First-principles data

r2SCAN+rVV10 run on V2NiMnO7 in C2, No. 5, -4.5% [001] uniaxial strain (remark: not the ground state) finished: magnetic moment = 0.64 μ_B/atom
DFT-PBEsol run on CrBiF6 in R-3, No. 148 finished: magnetic moment = 0.38 μ_B/atom
GLLB-SC run on TiRuAl2 in F-43m finished: hole effective mass mh* harmonically averaged over directions = 0.605 mₑ
hybrid DFT (HSE06) run on In5B2P5As2 in Imm2, No. 44 finished: calculated direct gap Eg,dir = 0.533 eV
DFT (r2SCAN) run on Y2C3N6 in R-3c, No. 167, +1.2% biaxial strain parallel to (0001) finished: energy relative to the unstrained structure = 1.039 meV/atom, mean in-plane stress (negative in compression) = 1.115 GPa
DFT (r2SCAN) run on B7N3P3As in Imm2, at 12 GPa finished: calculated band gap = 0.43 eV
MACE-MPA-0+D3(BJ) (machine-learned potential) run on ordered Cd0.2Hg0.6Mg0.2Te in R3m, No. 160 finished: minimum optical phonon frequency ω_min at the Γ point (imaginary modes negative) = 17.03 cm⁻¹
hybrid DFT (HSE06) run on InAg2LiCl6 in R3, No. 146 (remark: doubtful: it includes the strain energy of another functional's geometry) finished: E_form = -1.10 eV atom⁻¹
AM05 run on SnAg4La5 in P4/mmm, No. 123 finished: density of states within about 0.2 eV of the Fermi energy = 1.133 states/eV per atom
evGW0@r2SCAN run on Zn2SnSiW2O12 in P-3 finished: calculated band gap = 4.16 eV
DFT-PBEsol run on hcp Ni in P63/mmc, -2% biaxial strain in the (10-10) plane finished: calculated band gap = 0.00 eV; vs experiment: unstrained Ni (Fm-3m): band gap 0 eV (a metal, no gap)
AM05 run on SnCdCu2Se4 in Pmm2, No. 25 finished: calculated band gap = 0.00 eV; vs experiment: SnCdCu2Se4 (I-42m): band gap 0.98 eV